Hf2ZrC2N in #107 by HISS+SOC -> calculated band-gap energy 0.00 eV
TiNbRu4Al2 in Pmm2 by HSE06 hybrid DFT -> calculated band-gap energy 0.00 eV
NaN3 in #140 by r2SCAN meta-GGA -> calculated band-gap energy 4.14 eV
MoV2S6 in #148 by vdW-DF -> calculated band-gap energy 0.00 eV
BaCaTiSe4 in #125 by HSE06 hybrid DFT -> calculated band-gap energy 2.80 eV
TaTiGe in #139 by HSE12s -> calculated band-gap energy 0.00 eV
PbSnTe2 in #160 by HISS -> calculated band-gap energy 0.75 eV
TiAu2 in #10 by r2SCAN+rVV10 -> calculated band-gap energy 0.00 eV
In2Al2NAs3 in P-4m2 by HSE06 hybrid DFT -> calculated band-gap energy 0.49 eV
Mg2Pd2Al in #71, uniaxial strain ∥ [001]: +0.5% by HSE06 hybrid DFT -> calculated band-gap energy 0.00 eV
CsMgCl3 in #221, constrained to the CsCdCl3 lattice by DFT-LDA -> calculated band-gap energy 3.71 eV; vs measured: unstrained CsMgCl3 (P63/mmc): band gap 8.5 eV
Al4P3N in #160 by DFT (PBEsol) -> calculated band-gap energy 0.36 eV
InBN2 in #115, at a pressure of 1.5 GPa by HSEsol -> calculated band-gap energy 1.97 eV
InGa2AsSb2 in #156, (0001) biaxial strain, ε = -3.6% by DFT-LDA -> calculated band-gap energy 0.00 eV
SrO in #194, constrained to the BaO lattice by WC -> calculated band-gap energy 2.09 eV; vs measured: unstrained SrO (Fm-3m): band gap 5.8 eV
Li2BaSnO4 in #121 by HSE06 hybrid DFT -> calculated band-gap energy 4.42 eV
SrCaZnBiAs in #36 by HSE06 hybrid DFT -> calculated band-gap energy 0.82 eV
InAlGa2As4 in #8 by HISS -> calculated band-gap energy 1.64 eV
SrInGeH in #156 by r2SCAN meta-GGA -> calculated band-gap energy 0.79 eV
SnSi3 in P-3m1, at 4.5 GPa by WC -> calculated band-gap energy 0.00 eV
MgBe2N2 in #164 by HSE06 hybrid DFT -> calculated band-gap energy 5.43 eV
YCo2Ge2 in #139, (001) biaxial strain, ε = +3% by r2SCAN meta-GGA -> calculated band-gap energy 0.00 eV
Ag2SCl6 in C2/m by r2SCAN meta-GGA -> calculated band-gap energy 1.77 eV
VSTe in P3m1 by HSE06 hybrid DFT -> calculated band-gap energy 0.00 eV
Au2AgIn2Sn in P-4m2 by HSE12s -> calculated band-gap energy 0.00 eV
CsLuSSe in #160 by DD-RSH-CAM -> calculated band-gap energy 3.32 eV
AlSiP in #156, uniaxial strain ∥ [0001]: -3% by evGW0@PBEsol -> calculated band-gap energy 1.43 eV
chalcopyrite MgGeP2, (100) biaxial strain, ε = +2% by r2SCAN meta-GGA -> calculated band-gap energy 1.73 eV; vs measured: unstrained MgGeP2 (sphalerite, F-43m): band gap 2.0 eV
TiSnTe4 in #156, constrained to the ZrSnTe4 lattice by rVV10 -> calculated band-gap energy 0.00 eV
La6Cu2SiGeSe14 in #143, uniaxial strain ∥ [1-100]: -2.4% by r2SCAN meta-GGA -> calculated band-gap energy 1.70 eV
In2Al2AsSb3 in #115 by DFT-LDA (remark: doubtful: the gap is so narrow that the bands may be crossed or inverted) -> calculated band-gap energy 0.13 eV
CdGaAsS in R3m by WC -> calculated band-gap energy 0.44 eV